Simulation summary

Within PBEsol, ZnTiN2 (P3m1) (compare: structure) is found to have a GGA-PBEsol atomic volume of 10.42 Å³/atom and a formation energy calculated with the PBEsol functional of -0.923 eV/atom. monoclinic Cu2SiS3 (compare: mixture) was studied in PBEsol, where its GGA-PBEsol atomic volume equals 17.05 Å³/atom and its formation energy calculated with the PBEsol functional equals -0.490 eV/atom. When Cu2Mn3O8 (C2/m) is measured, the volume is 10.04 Å³/atom (diffraction). Within PBEsol, Cu2Mn3O8 (C2/m) (compare: mixture) is found to have a GGA-PBEsol atomic volume of 9.82 Å³/atom, a formation energy calculated with the PBEsol functional of -1.362 eV/atom and a largest magnetic moment on any atom in GGA-PBEsol of 2.33 μB. cubic CaZrF6 (Fm-3m) (compare: mixture) was studied in PBEsol, where its GGA-PBEsol atomic volume equals 19.26 Å³/atom and its formation energy calculated with the PBEsol functional equals -3.844 eV/atom.